Computed values

Formula & Symmetry & Case & Theory & Remark & Result & experiment \\
\hline
LaAg5Zn7 & C2 & (100) surface, 4.6 Å film & r2SCAN & - & workfunction 4.11 eV & - \\
Sc$_6$NiGa$_2$ & No. 189 & neutral Ga-on-Sc antisite defect (13-fold site), periodic cell with 27 atoms & PBEsol & - & electronic DOS in a window of about ±0.4 eV centered on the Fermi energy 1.194 states/eV per atom; spin polarization near the Fermi level 3.67 %; max. atomic spin moment m$_s$ 0.155 μB & - \\
ZnAl2O4 & Cmcm & - & LDA & - & directional harmonic mean hole mass ⟨1/m$_h$*⟩⁻¹ 1.458 mₑ & - \\
TaNbWVS$_8$ & No. 25 & - & r2SCAN+D3(BJ)-ATM & doubtful: it includes the strain energy of another functional's geometry & excess enthalpy over a mechanical mixture of Pmm2 Ta$_2$WVS$_8$ and Pmm2 Nb$_2$WVS$_8$ -2.908 meV atom⁻¹ & - \\
MgCd$_2$O$_3$ & No. 36 & - & HSE06 & - & calculated bandgap 2.26 eV & - \\
NiCu$_3$ & No. 139 & - & HSE06 & - & electronic DOS in a window of about ±0.4 eV centered on the Fermi energy 0.292 states/eV per atom & - \\
MgZnNa$_4$Si$_2$Se$_8$ & No. 38 & - & HSE06 & - & calculated bandgap 2.18 eV & - \\
Y$_4$ScSe$_7$ & No. 8 & neutral missing Y atom (site 1 of 4), periodic cell with 36 atoms & LDA & - & electronic DOS in a window of about ±0.4 eV centered on the Fermi energy 0.062 states/eV per atom & - \\
Rb$_2$TiBr$_4$I$_2$(0 1 0) surface & No. 12 & 11.2 Å thick film & r2SCAN & - & ionization potential (IP) 6.34 eV & - \\
Ti$_2$WAl(1 1 0) surface & No. 225 & 8.9 Å thick film & AM05 & doubtful: it includes the strain energy of another functional's geometry & specific surface energy 2.47 J/m^2 & - \\
HfNbN2 & Pbcm & - & r2SCAN & - & electronic DOS in a window of about ±0.4 eV centered on the Fermi energy 0.293 states/eV per atom & - \\
wurtzite GaP & P63mc & Nb substituting for Ga, 1 in 18 & evGW@r2SCAN & - & calculated maximum gap around the Fermi energy 0.851 eV; calculated gap between the highest occupied and lowest unoccupied levels 0.851 eV & GaP (P63mc): band gap = 2.19 eV (nanostructure, film, 10 K, photoluminescence excitation) \\
TiCoNiCu(1 1 0) surface & No. 99 & 6.3 Å thick film & PBEsol+SOC & - & magnetization M 0.10 μ_B/atom & - \\
orthorhombic CaZrO$_3$(0 0 1) surface & - & 11.1 Å thick film & PBEsol & - & ionization potential (IP) 5.93 eV & - \\
La2Ag2O5 & C2/m & (100) surface, 12.3 Å film & PBEsol & - & specific surface energy 0.59 J/m^2 & - \\
Ti$_2$CGe & No. 166 & W replacing Ti, 1 in every 14 substituted & MS-PBEl & - & electronic DOS in a window of about ±0.4 eV centered on the Fermi energy 0.536 states/eV per atom & - \\